DFT results

2H-GaAs, -1.5% (0001) biaxial strain by MACE-MPA-0 (machine-learned potential) (remark: without LO-TO splitting) => maximum zone-center phonon frequency (no LO-TO splitting) 254 1/cm [observed: GaAs (P63mc): highest zone-centre phonon 267 cm⁻¹ (nanostructure, Raman scattering at room temperature)]
TaNb₂C₃ (I4/mmm, #139), using the TaNb₂N₃ cell parameters by PBE => electronic DOS in a window of about ±0.2 eV centered on the Fermi energy 0.294 states/eV per atom
Bi2Te3, sheet, +1% biaxial strain in its plane by HSE03 => theoretical minimum vertical band gap 1.649 eV
W₂IrPt (Pmm2, #25) by PBEsol => lowest optical phonon frequency at Γ (imaginary shown as negative) 105.2 1/cm